DFT results

In experiments on unstrained Pd (Fm-3m), the plasma energy is 6.5 eV (crystalline, Drude range up to 0.16 eV, damping 0.16 eV, optical) and the plasma energy is 5.46 eV (Drude fit by eye to infrared optical constants). At the r2SCAN meta-GGA level, Pd in Fm-3m (+1.5% biaxial strain in the (001) plane) shows an electronic density of states near the Fermi level (within about 0.2 eV) of 2.040 states/eV per atom, a mean Fermi speed of 2.943 10⁵ m/s, a Drude ħω_p (rms average over x, y and z) of 7.292 eV, a basal-plane Drude plasma energy ħω_p of 7.301 eV, an intraband plasma energy for polarisation parallel to the c axis of 7.275 eV and a bulk resistivity × MFP, directional mean of 4.399 10⁻¹⁶ Ω m². According to SCAN, tantalum monoxide in Pm-3m has an electronic density of states near the Fermi level (within about 0.2 eV) of 0.261 states/eV per atom. At the optB86b-vdW level, B2 IrAl in Pm-3m (remark: doubtful) shows an electronic density of states near the Fermi level (within about 0.2 eV) of 0.283 states/eV per atom. At the WC level, titanium hydride in P4_2/mnm shows an electronic density of states near the Fermi level (within about 0.2 eV) of 0.353 states/eV per atom. At the r2SCAN meta-GGA level, AlB2-type lutetium diboride shows an electronic density of states near the Fermi level (within about 0.2 eV) of 0.261 states/eV per atom, a mean Fermi speed of 7.273 10⁵ m/s, a Drude ħω_p (rms average over x, y and z) of 5.835 eV, a basal-plane Drude plasma energy ħω_p of 5.916 eV, an intraband plasma energy for polarisation parallel to the c axis of 5.668 eV and a bulk resistivity × MFP, directional mean of 10.99 10⁻¹⁶ Ω m². At the DFT-LDA level, rhombohedral bismuth in R-3m (pressure: 1 GPa) (remark: doubtful) shows an electronic density of states near the Fermi level (within about 0.2 eV) of 0.051 states/eV per atom. At the WC level, hcp cadmium shows an electronic density of states near the Fermi level (within about 0.2 eV) of 0.234 states/eV per atom and a mean Fermi speed of 13.35 10⁵ m/s. At the r2SCAN meta-GGA level, TaAl3 in P4/mmm shows an electronic density of states near the Fermi level (within about 0.2 eV) of 0.371 states/eV per atom, a mean Fermi speed of 6.469 10⁵ m/s, a Drude ħω_p (rms average over x, y and z) of 6.003 eV and a bulk resistivity × MFP, directional mean of 10.81 10⁻¹⁶ Ω m².